Computed values

Compound; Space group; System; measured; Functional; Result
Lu4NH4; R-3m, No. 166; -; -; r²SCAN+rVV10; magnetic moment 0.07 μB/atom
TiVC2; R-3m; -; -; linear response in PBEsol; electron-phonon coupling λ 0.49
Na2SeO4 (disodium selenate); Fddd, No. 70; -; volume = 13.94 Å³/atom (diffraction); r²SCAN+rVV10; volume 13.5 Å³/atom
BaAgCuGeSe4; I-4, No. 82; -; -; DFT-r2SCAN; "hole mass in the heaviest direction 1.52 mₑ; holes' distance to the next band at their edge 1.02 eV; electrons' least distance to the next band, among the states near their edge 2.09 eV; holes' least distance to the next band, among the states near their edge 0.87 eV; mean mass of the heavier carrier 1.10 mₑ"
KInS2; I-42d, No. 122; -; -; DFT-HSE06; calculated band gap 2.94 eV
BaSrBe4N4; P4/m, No. 83; temperature: 300; -; Boltzmann equation in PBEsol; mean lattice thermal conductivity at 300 K by the Boltzmann equation in PBEsol 7.28 W/(m K)
GaAlCl4; I-42m; -; -; DFT-HSE06; calculated least direct gap 5.07 eV
MgAl2SiAs4; I-4; -; -; r²SCAN+rVV10; static dielectric constant 10.6